DFT results

## NbSnS4 (space group P-6m2)
rev-vdW-DF2 results
electronic density of states near the Fermi level (within about 0.2 eV): 0.573 states/eV per atom

## tetragonal perovskite barium titanium oxide
MACE-MPA-0+D3(BJ) (machine-learned potential) results
volume: 13.0 Å3/atom
experiment: volume = 12.86 Å³/atom (diffraction)

## TaNb4C5 (space group R-3m), in the TaNb4N5 lattice
PBEsol results
electronic density of states near the Fermi level (within about 0.2 eV): 0.368 states/eV per atom

## Re2N3F3 (space group C2)
PBEsol results
volume: 12.6 Å3/atom

## vacancy-ordered double perovskite potassium hexachlorotitanate(IV), -0.8% uniaxial strain parallel to [110]
PBEsol results
density ρ: 2.462 g cm⁻³
avg. NN distance rNN: 2.572 Å
shortest Ti–neighbor distance in the first coordination shell: 2.331 Å
longest Ti–neighbour distance in the first coordination sphere: 2.335 Å
average Poisson strain: 0.212 %
experiment: unstrained K2TiCl6 (Fm-3m): density = 2.4 g/cm³ (298 K)

## Pb2ZrGeO6 (space group Amm2), -1.2% biaxial strain in the (100) plane
PBE results
computed bandgap energy: 2.44 eV

## Pt4GeV (space group P-6m2), +1.2% biaxial strain in the (0001) plane
r²SCAN results
relative change in the (0001) interplanar spacing: -1.041 %

## GeSnO4 (space group P-4m2), in the HfSnO4 lattice
PBE results
remark: doubtful: the gap is so narrow that the bands may be crossed or inverted
computed bandgap energy: 0.05 eV